Calculated properties

1. rhombohedral CdTiO3: DD-r²SCANH with spin-orbit coupling theoretical bandgap 5.2 eV; vs expt.: CdTiO3 (R-3): band gap 4.0 eV (film, 151.04 nm, UV-Vis transmission)
2. SrCa2AlN3 [P21/c, No. 14]: r²SCAN theoretical bandgap 2.9 eV
3. Li2ErCuBr6 [C2, No. 5]: HSEsol (remark: 4f levels left out) theoretical bandgap 4.2 eV
4. ErRh2Si2 [I4/mmm, No. 139]: r²SCAN (remark: 4f levels left out) theoretical bandgap 0.0 eV
5. BaSe3 [P-421m]: TASK theoretical bandgap 1.8 eV; vs expt.: band gap 1.6 eV (powder, optical absorption edge)
6. wurtzite-derived Mg2SbN3 [Cmc21]: r²SCAN+rVV10 theoretical bandgap 2.0 eV
7. ordered ZnTe0.2Se0.8 [I-4m2, No. 119]: G0W0 with spin-orbit coupling theoretical bandgap 2.2 eV
8. CaLaFeWO6 [P1]: r²SCAN+U theoretical bandgap 1.4 eV
9. Ba2YInSe5 [Cmc21, No. 36]: r²SCAN theoretical bandgap 1.6 eV; vs expt.: band gap 2.31 eV (powder, diffuse reflectance)
10. Al2BiP [I-42d, No. 122]: an optimally tuned hybrid with spin-orbit coupling theoretical bandgap 1.3 eV
11. Sr3Al3N5 [P-1, No. 2]: r²SCAN theoretical bandgap 2.7 eV
12. zinc-blende CaSe: DD-r²SCANH with spin-orbit coupling theoretical bandgap 5.1 eV; vs expt.: CaSe (NaCl type, Fm-3m): band gap 3.85 eV (single crystal, 2 K, indirect, X conduction band to Γ valence band)
13. AgZn2AlO4 [I-42m, No. 121]: an optimally tuned hybrid with spin-orbit coupling theoretical bandgap 3.3 eV
14. Ba2Zn3F10 [C2/m, No. 12]: r²SCAN+rVV10 theoretical bandgap 5.3 eV
15. Cd2Zn2SeS3 [C2, No. 5]: HSE theoretical bandgap 2.4 eV
16. LiGeSbSe3 [P1]: HSE theoretical bandgap 0.8 eV